First-principles data

At the PBE level, a zirconium dopant on a hafnium site (Zr$_{\mathrm{Hf}}$) (site 1 of 2) in ordered HfGe$_{0.5}$Si$_{0.5}$O$_4$ (I$\bar{4}$, No. 82) (1/4 substitution) (remark: doubtful) shows a per-atom volume change ΔV/V$_0$ of 0.165 %.

According to LDA, the (110) face of Rh-Pt-Al compound RhPtAl$_2$ (P4/mmm, No. 123) (11.0 Å thick film) has a work function φ of 4.9 eV.

At the GFN1-xTB (tight binding) level, HfGeSi4N8 (Pm) (remark: doubtful: the cell is unstable against strain in DFT) shows a bulk elastic modulus of 113 GPa.

At the PBEsol level, the (001) face of paratellurite (tellurium dioxide) (5.6 Å thick film) shows an E$_{surf}$ of 1.0 J/m^2.

According to PBEsol, In2GaAlO6 (R3) has an effective mass of electrons of 0.23 m_e.

According to MACE-MPA-0 (machine-learned potential), ordered Hf$_{0.5}$Ti$_{0.5}$O$_2$ (P$\bar{4}$2$_1$m, No. 113) has a formation energy per atom of -3.4 eV atom⁻¹. In experiments on HfTiO4 (orthorhombic alpha-PbO2 type, disordered, Pbcn), the formation enthalpy is -2034 kJ/mol, or -3.513 eV/atom (powder, 298 K, oxide-melt solution calorimetry with tabulated oxide enthalpies).

According to PBEsol, a two-dimensional crystal of ordered SnPtSe$_{2.5}$S$_{1.5}$ (remark: doubtful: it includes the strain energy of another functional's geometry) has a mixing enthalpy ΔH$_{mix}$ with respect to SnPtS$_4$ and SnPtSe$_4$ in the same 2D structure of 15.54 meV/atom.

At the PBE level, a two-dimensional crystal of Ga$_6$S$_2$Se$_3$Te (remark: doubtful: the cell and its end members may not have kept one structure) shows a mixing enthalpy ΔH$_{mix}$ with respect to Ga$_2$TeSe and Ga$_2$SSe in the same 2D structure of -8.934 meV/atom.